First-principles data

SrTa<sub>2</sub>O<sub>4</sub> (space group Pmmn)
functional: HSE06
computed smallest direct gap: 2.16 eV
bandgap calculated with spin–orbit coupling (SOC): 1.78 eV

C15 YPt<sub>2</sub>
functional: PBEsol
ΔE<sub>f</sub>: -1.1 eV atom⁻¹

CoNi<sub>2</sub> (space group P-3m1), (0001)-oriented surface, slab: large
functional: the study of adsorption in BEEF-vdW (on RPBE's structures)
BEEF-vdW ensemble uncertainty in the O adsorption energy: 0.19 eV

C15 ZrZn2 (space group Fd-3m)
functional: r2SCAN
cell volume per atom: 17 Å³/atom
experimental value: volume = 16.86 Å³/atom (diffraction)

hexagonal Ni<sub>2</sub>P, (11-21)-oriented surface
functional: RPBE
DFT-RPBE adsorption energy E<sub>ads</sub> of H: -0.33 eV
*OH adsorption energy ΔE from RPBE: 0.00 eV
RPBE adsorption energy of H relative to that of OH: -0.33 eV

ordered BaSe<sub>0.5</sub>S<sub>0.5</sub> (space group R-3m), (10-14)-oriented surface
functional: HSE06, as a correction to r2SCAN
HSE06 ionization potential of the most stable surface: 4.87 eV
HSE06 electron affinity: 1.96 eV

CaTaO<sub>3</sub> (space group Pnma)
functional: r2SCAN
net magnetization: 0.0 Bohr magnetons per atom

CdGeN<sub>2</sub> (space group I-42d)
functional: r2SCAN+rVV10
calculated density: 6.84 g/cm3
atomization energy per atom: 3.90 eV atom⁻¹

Zr<sub>4</sub>NbN<sub>5</sub> (space group I4/mmm), neutral missing N atom, N-rich
functional: r2SCAN
formation energy E<sub>f</sub>: 1.8 eV

GaHf3N2 (space group P63/mmc)
functional: HSE06
computed band gap: 0.0 eV

SrZr<sub>2</sub>N<sub>3</sub> (space group P-3m1), (01-11)-oriented surface
functional: PBEsol
WF: 2.1 eV

As<sub>2</sub>Te<sub>3</sub> (space group P2<sub>1</sub>/c)
functional: HSE06
computed smallest direct gap: 1.29 eV
experimental value: band gap = 1.0 eV

ThAuH (space group Cmcm), (101)-oriented surface
functional: r2SCAN
surface energy γ: 1.2 J m-2

Sc4TaN5 (space group Immm), (105) surface
functional: r2SCAN
surface energy γ: 1.4 J m-2

Rb<sub>2</sub>CaH<sub>4</sub> (space group I4/mmm)
functional: an estimate of Ce³⁺'s light (r2SCAN+U ΔSCF and a learned potential's force constants)
predicted Stokes shift ΔS of the Ce³⁺ activator: 0.30 eV
est. emission FWHM per band (Ce³⁺ doublet, 300 K): 332 meV

Fe<sub>2</sub>Co<sub>3</sub>Pd<sub>5</sub> (space group P4/mmm), (103)-oriented surface
functional: r2SCAN
surface energy γ: 2.0 J m-2

anti-NiAs-type NbN, (20-21)-oriented surface
functional: r2SCAN
WF: 3.7 eV
experimental value: NbN (phase not stated): work function = 3.92 eV

Cs<sub>4</sub>Cd<sub>6</sub>S<sub>9</sub> (space group P1)
functional: r2SCANh
net magnetization: 0.0 Bohr magnetons per atom

PtV<sub>5</sub>F<sub>24</sub> (space group P-1)
functional: r2SCAN+rVV10
calculated density: 4.17 g/cm3
energy relative to the most stable decomposition products: 41 meV per atom
atomization energy per atom: 4.58 eV atom⁻¹

Bi<sub>2</sub>O<sub>3</sub> (space group Pnma)
functional: r2SCAN+D4
cell volume per atom: 18 Å³/atom
experimental value: Bi2O3 (P-421c): volume = 16.91 Å³/atom (diffraction)

SiO<sub>2</sub> (space group C2)
functional: a learned potential, on slabs that it relaxed and DFT didn't
average surface energy of the equilibrium crystal shape from slabs relaxed with a machine-learned potential rather than DFT: 2.25 J m-2
Wulff area fraction of the main facet family from slabs relaxed with a machine-learning potential but not with DFT: 15 %
flatness of the Wulff construction from slabs optimized with a machine-learned interatomic potential and not with DFT: 1.02
elongation of the Wulff construction from slabs optimized with a machine learning interatomic potential but not with DFT: 1.09
Wulff particle sphericity Ψ (surface slabs relaxed by a machine-learning force field, not DFT): 0.95

ZnAl<sub>2</sub>SnAs<sub>4</sub> (space group I-4), H in an interstitial position
functional: r2SCAN+rVV10, against HSE06's band edges
donor depth below E<sub>c</sub>: 0.59 eV
defect acceptor level above the valence band edge: 0.94 eV
ionisation energy of the defect's deepest level with respect to the closer band edge: 0.59 eV
ΔE<sub>form</sub>(H_i, q = +1) at the VBM: 0.95 eV

Li<sub>3</sub>Ag<sub>9</sub>Te<sub>2</sub> (space group P-3)
functional: r2SCAN
cell volume per atom: 21 Å³/atom

Ag<sub>6</sub>Ge<sub>2</sub>SiS<sub>9</sub> (space group Cc)
functional: r2SCAN+rVV10
bulk elastic modulus: 44 GPa

K<sub>2</sub>Sn<sub>3</sub>O<sub>7</sub> (space group Pnma), (001)-oriented surface
functional: r2SCAN
ionization potential (IP): 5.3 eV

MgCdGe<sub>2</sub>As<sub>4</sub> (space group I-4)
functional: r2SCAN+rVV10
calculated density: 4.90 g/cm3
energy relative to the most stable decomposition products: 6 meV per atom
atomization energy per atom: 3.18 eV atom⁻¹

Ni<sub>3</sub>Cu (space group Pm-3m)
functional: r2SCAN
calculated density: 9.30 g/cm3
energy relative to the most stable decomposition products: 54 meV per atom
atomization energy per atom: 4.41 eV atom⁻¹
DOS at the Fermi level: 0.83 per eV per atom

ordered In<sub>0.5</sub>Al<sub>0.5</sub>N (space group I-42d)
functional: r2SCAN
high-frequency dielectric constant ε<sub>∞</sub> (r2SCAN): 5.58

SnCN<sub>2</sub> (space group R-3m)
functional: r2SCAN+rVV10
computed band gap: 0.4 eV

L21 Co<sub>2</sub>FeGe, (211)-oriented surface
functional: r2SCAN
surface energy γ: 2.3 J m-2

Re<sub>2</sub>AlB<sub>2</sub> (space group Cmmm)
functional: r2SCAN
computed band gap: 0.0 eV

MgZn4Se5 (space group Imm2), ion: Mn2+
functional: a hybrid's calculation of manganese's light (HSE06 ΔSCF on r2SCAN+U's structure, scaled to measurement)
Mn²⁺ photoluminescence (PL) energy: 1.54 eV